First-principles data

| formula | symmetry | case | functional | remark | result | experimental value |
|---|---|---|---|---|---|---|
| Sn2SSe | P21/m | sheet, 1 layer | PBE+rVV10L | - | electron affinity (EA) 3.46 eV | - |
| RhPb2 intermetallic | I4/mcm | (101)-oriented surface, 4.4 Å film | r²SCAN | - | mean nearest-neighbor separation 2.746 Å; slab thickness between the outermost nuclei 3.089 Å; min. internuclear distance 2.729 Å | - |
| Si5GeN8 | Cc | O substituting for N (site 8 of 8), 1 in 16 | mBJ | - | calculated max. energy gap near EF 4.774 eV; calculated HOMO-LUMO gap 0.000 eV | - |
| TaAsP (100) | C2/m | 15.9 Å film | PET-OMat-S (machine-learned potential) | - | γ_surf 1.30 J/m^2 | - |
| ZrCl4 | P2/c | - | PBE+D3(BJ) | doubtful | CBM effective mass 3.10 m_0 | - |
| TaRhTe3S | - | sheet | RPBE | doubtful: it includes the strain energy of another functional's geometry | mixing enthalpy ΔH_mix with respect to TaRhTe4 and TaRhS4 in the same 2D structure -33.87 meV/atom | - |
| AuAg | R-3m | (11-20) surface, 8.8 Å film | WC | - | calculated electronic band gap 0.00 eV | - |
| Ga6P5As | Pmm2 | neutral phosphorus vacancy defect (site 1 of 3), 24-atom cell, from the pure elements | MS2 | doubtful: it includes the strain energy of another functional's geometry | E_f 3.60 eV | - |
| ZnTe (zinc telluride) | - | (110)-oriented surface, 4.2 Å film | HSE06 | - | calculated electronic band gap 3.33 eV | bulk ZnTe (zincblende, F-43m): band gap 2.3 eV |
| HfSSe | P21/m | freestanding sheet, 2 layers | HSE06@PBE | - | electron affinity (EA) 4.68 eV | - |
| In5PAs4 (11-20) | R3m | 8.6 Å film | PET-MAD-S 1.6 (machine-learned potential) | - | γ_surf 0.59 J/m^2 | - |
| wurtzite ZnS | P63mc | (11-20) surface, 7.7 Å film | r²SCAN | - | γ_surf 0.49 J/m^2 | - |
| BaSnPCl | R3m | freestanding sheet, 4 layers | optB88-vdW | - | energy of cleavage 0.46 J/m^2 | - |
| NaBiSeTe (11-20) | R3m | 4.4 Å film | GGA-PBE | - | electron affinity (EA) 3.12 eV | - |
| PtPdGe2 (platinum palladium germanide) | Pmn21 | - | GGA-PBE | - | DOS within ~0.2 eV of EF 0.280 states/eV per atom | - |
| α-GeTe (11-20) | R3m | 6.3 Å film | PBE0@PBE | - | electron affinity (EA) 3.92 eV | GeTe (R3m): electron affinity 4.2 eV (2e+20 carriers per cm³, from Al-Al2O3-GeTe junction, tunnelling) |
| YNbO4 | P2/c | - | GGA-PBEsol | - | V/N 12.0 Å³ per atom | YNbO4 (C2/c): volume 12.22 Å³/atom (diffraction) |
| InAlO3 (indium aluminum oxide) | R3c | silicon substitutional on aluminum, 1 in 8 | PET-OMat-S (machine-learned potential) | - | substitution energy 2.15 eV | - |
| α-LiAlO2 | R-3m | cadmium substitutional on aluminum, under +1% of biaxial strain in the (0001) plane ({111} on the underlying cubic axes), 25% Cd | GGA-PBE | - | total spin moment ms of the cell 1 μ_B; largest local spin magnetic moment μ_spin 0.156 μ_B | - |
| Nb3MoS8 (niobium molybdenum sulfide) | Cm | freestanding sheet, 1 layer | PET-OMat-S (machine-learned potential) | doubtful: it includes the strain energy of another functional's geometry | formation energy per atom -0.98 eV atom⁻¹ | - |
| reidite (ZrSiO4) | - | (001)-oriented surface, 10.5 Å film | GGA-PBEsol | - | mean nearest-neighbor separation 1.742 Å; slab thickness between the outermost nuclei 9.545 Å; min. internuclear distance 1.667 Å | - |
| γ-GaSe | R3m | sheet, 2 layers | LDA | - | electron affinity (EA) 4.39 eV | GaSe (phase not stated): electron affinity 3.35 eV |
| orthorhombic PtSi (001) | Pnma | 11.8 Å film | GGA-PBE | doubtful: it includes the strain energy of another functional's geometry | γ_surf 1.47 J/m^2 | - |
| Zn5Se2Te3 | R3m | - | PET-MAD-S 1.6 (machine-learned potential) | - | bulk modulus K 51 GPa | - |
| InSb3Se3Te3 | Pm | - | PET-OMat-S+D3(BJ) (machine-learned potential) | - | bulk modulus K 40 GPa | - |
| Sn2GeSiO8 | C2 | - | MACE-MPA-0 (machine-learned potential) | - | bulk modulus K 17 GPa | - |
| W3MoGeSi7 | Cm | neutral tungsten vacancy defect (site 1 of 3), 36-atom cell | GGA-PBEsol | - | average nearest-neighbor outward relaxation at the defect site -0.047 Å; largest displacement of a host atom 0.129 Å | - |
| Pt2GeSi (001) | P21 | 10.9 Å film | GGA-PBEsol | - | calculated electronic band gap 0.00 eV | - |
| In10Sb3PAs6 | P1 | - | PET-MAD-S 1.6 (machine-learned potential) | - | formation energy per atom -0.32 eV atom⁻¹ | - |
| W4SeTe7 | Cm | - | vdW-DF-cx | - | calculated max. energy gap near EF 0.814 eV; calculated HOMO-LUMO gap 0.814 eV | - |
| 2H-GaSb (11-20) | - | 6.6 Å film | revPBE | - | electron affinity (EA) 4.24 eV | GaSb (F-43m): electron affinity 4.06 eV (approximate value) |
| Ga2Al4PAs5 | P3m1 | - | GGA-PBE | - | calculated max. energy gap near EF 1.221 eV; calculated HOMO-LUMO gap 1.221 eV | - |